{"compound": "monoclinic YSiTe3", "space_group": "P21/c, monoclinic", "method": "r²SCAN+rVV10", "volume [Å³/atom]": 30.2}
{"compound": "triclinic Ga3RbF8", "space_group": "P-1, triclinic", "method": "r²SCAN+rVV10", "bulk modulus [GPa]": 12}
{"compound": "Bi2Sn2O7", "space_group": "P41212", "method": "DFT (r2SCAN)", "formation energy [eV/atom]": -1.62}
{"compound": "monoclinic NiMgLa2O6", "space_group": "C2/m, monoclinic", "system": "(31-1) facet, on: anion", "method": "r²SCAN+U", "adsorption energy of H on an anion [eV]": -2.59}
{"compound": "monoclinic ZrTe2O6", "space_group": "P21/c, monoclinic", "method": "DFT (r2SCAN)", "remark": "without LO-TO splitting", "highest zone-center phonon [cm-1]": 859}
{"compound": "orthorhombic Ni3Na2Ge5", "space_group": "Ibam, orthorhombic", "method": "r²SCAN+rVV10", "magnetic moment [μB/atom]": 0.00}
{"compound": "orthorhombic Ru3Mn2Si", "space_group": "Immm, orthorhombic", "method": "DFT (r2SCAN)", "largest atomic moment [μB]": 3.52, "magnetisation [T]": 0.00, "size of the spin polarisation at Fermi level [%]": 0.00, "lead of parallel spins over the best other order [meV per magnetic atom]": -24}
{"compound": "tetragonal Pd2IrTa", "space_group": "I4/mmm, tetragonal", "method": "DFT (r2SCAN)", "shear modulus [GPa]": 110, "Young's modulus [GPa]": 289}
{"compound": "trigonal SnMn2O6", "space_group": "P-31m, trigonal", "method": "DFT (r2SCAN)", "bulk modulus [GPa]": 230}
{"compound": "tetragonal NiN2O6", "space_group": "I41/a, tetragonal", "method": "r²SCAN+U+rVV10", "largest atomic moment [μB]": 1.68, "magnetisation [T]": 0.00, "lead of parallel spins over the best other order [meV per magnetic atom]": -4}
{"compound": "rhombohedral CdCaS2", "space_group": "R-3m, rhombohedral", "method": "G0W0 with spin-orbit coupling", "calculated band gap [eV]": 3.81}
{"compound": "orthorhombic Ga2ZnSiN4", "space_group": "Pmn21, orthorhombic", "method": "r²SCAN, without spin-orbit coupling, at 300 K", "density-of-states mass of the electrons [mₑ]": 0.26, "density-of-states mass of the holes [mₑ]": 1.57}
{"compound": "KCuZnTiSe3S", "space_group": "Ama2", "system": "P on S's site", "method": "the study of a defect (r²SCAN, against HSE06's band edges, with one trapped carrier's self-interaction removed)", "defect's formation energy in mid-gap, under the growth that favours it [eV]": 1.74}
{"compound": "rhombohedral Be17Nb2", "space_group": "R-3m, rhombohedral", "system": "elements: metals", "method": "DFT (r2SCAN)", "energy of the cheapest swap of two unlike atoms [eV]": 2.91}
{"compound": "triclinic CoMg2Cs2Sb3O12", "space_group": "P-1, triclinic", "method": "DFT (r2SCAN)", "shear modulus [GPa]": 36, "Young's modulus [GPa]": 94}
{"compound": "trigonal Mg3TeSe2", "space_group": "P-3m1, trigonal", "method": "DD-r²SCANH with spin-orbit coupling", "excess of the least direct gap over the band gap by DD-r2SCANH [eV]": 0.99}
{"compound": "Fe9Ni8Te4", "space_group": "P4/m", "method": "DFT (r2SCAN)", "density [g/cm³]": 7.76, "energy above competing phases [meV/atom]": 124, "cohesive energy [eV/atom]": 4.21, "states at Fermi level [per eV per atom]": 0.70}
{"compound": "rhombohedral Re2W2Ta4O23", "space_group": "R32, rhombohedral", "method": "r²SCAN+rVV10", "magnetic moment [μB/atom]": 0.00}
{"compound": "w-BN", "space_group": "P63mc, hexagonal", "method": "DFT (r2SCAN)", "shear modulus [GPa]": 405, "Young's modulus [GPa]": 903, "experimental value": "BN (cubic, F-43m): shear modulus 405 GPa (polycrystal, 298 K, binderless sintered, grain size 2-12 um); BN (α, P63/mmc): Young's modulus 84.83 GPa (ceramic, 298 K, hot-pressed, parallel to pressing direction)"}
{"compound": "hexagonal WTaHf3Si3N", "space_group": "P-6c2, hexagonal", "system": "(21-30) facet", "method": "DFT (r2SCAN)", "surface energy [J/m2]": 2.36}
{"compound": "cubic CoSeS", "space_group": "P213, cubic", "system": "(210) facet", "method": "DFT (r2SCAN)", "surface energy [J/m2]": 0.74}
{"compound": "tetragonal CeLa2PN5", "space_group": "P4/ncc, tetragonal", "method": "DFT (r2SCAN)", "formation energy [eV/atom]": -1.47}
{"compound": "orthorhombic BeZnSe2", "space_group": "Pmn21, orthorhombic", "system": "(100) facet", "method": "DFT (r2SCAN)", "ionization potential [eV]": 6.13}
{"compound": "monoclinic HfC2N4", "space_group": "C2/c, monoclinic", "system": "(001) facet", "method": "DFT (r2SCAN)", "surface energy [J/m2]": 0.41}
{"compound": "orthorhombic VTa3P4", "space_group": "Pmm2, orthorhombic", "system": "(013) facet", "method": "DFT (r2SCAN)", "surface energy [J/m2]": 2.40}
{"compound": "Cu6Fe2SnS8", "space_group": "P-4m2", "method": "hybrid DFT (HSE06)", "calculated band gap [eV]": 1.04}
{"compound": "monoclinic Al14Mg3O24", "space_group": "Cm, monoclinic", "method": "DFT (r2SCAN)", "density [g/cm³]": 3.61, "energy above competing phases [meV/atom]": 21, "cohesive energy [eV/atom]": 6.27}
{"compound": "La2Al4O9", "space_group": "Pbam", "method": "DFT (r2SCAN)", "bulk modulus [GPa]": 136}
{"compound": "monoclinic ZrO2", "space_group": "P21/c", "method": "hybrid DFT (HSE06)", "calculated least direct gap [eV]": 5.26, "experimental value": "smallest direct gap 5.3 eV (monoclinic, electron energy loss spectroscopy)"}
{"compound": "tetragonal BiPb2TlTe4", "space_group": "P4/mmm, tetragonal", "method": "r²SCAN+rVV10", "bulk modulus [GPa]": 45}
{"compound": "orthorhombic ordered Ta0.2Nb0.8C", "space_group": "Immm, orthorhombic", "system": "(105) facet", "method": "DFT (r2SCAN)", "surface energy [J/m2]": 1.60}
{"compound": "orthorhombic Sn3Cu3Co4Hf4Sc3Sb4", "space_group": "Imm2, orthorhombic", "system": "(010) facet, NM calculation", "method": "DFT (r2SCAN)", "remark": "may be polar", "surface energy [J/m2]": 1.65}